Calculations on monoclinic PdPtSe4 in #12 (-1.5% biaxial strain parallel to (100)) with HSE06+D3(BJ) yield a theoretical band gap of 0.0 eV. Calculations on rhombohedral CGaOY in #166 with DFT-LDA yield a theoretical band gap of 0.9 eV. Calculations on monoclinic AgAuS in #11 (-1% biaxial strain parallel to (100)) with HSE06+D3(BJ) yield a theoretical band gap of 0.6 eV. Calculations on tetragonal ordered In0.75Al0.25P in #121 with WC yield a theoretical band gap of 1.1 eV. Measurements on In0.75Al0.25P (alloy, P63mc) find a band gap of 2.05 eV (nanostructure, 300 K, cathodoluminescence). Calculations on trigonal Nb2S8TaZr in #156 with optPBE-vdW yield a theoretical band gap of 0.0 eV. With HSE06 hybrid DFT, we obtain for trigonal MgO6Zn5 in #156 a theoretical band gap of 2.7 eV. With HSE06 hybrid DFT, we obtain for rhombohedral AlBGa2P4 in #160 (-2.25% biaxial strain parallel to (11-20)) a theoretical band gap of 1.4 eV. Calculations on monoclinic LuO8ScTa2 in #5 (constrained to the YLuTa2O8 lattice) with HSE06 hybrid DFT yield a theoretical band gap of 5.5 eV. With HSE06 hybrid DFT, we obtain for trigonal Cu2In2Sn in #164 a theoretical band gap of 0.0 eV. Calculations on orthorhombic AlSe3SrTeTl in #39 with r2SCAN meta-GGA yield a theoretical band gap of 0.5 eV. With rev-vdW-DF2, we obtain for rhombohedral C3InLuN6 in #161 a theoretical band gap of 2.6 eV. Calculations on cubic IrNiW6 in #200 (constrained to the Nb6IrNi lattice) with r2SCAN meta-GGA yield a theoretical band gap of 0.0 eV.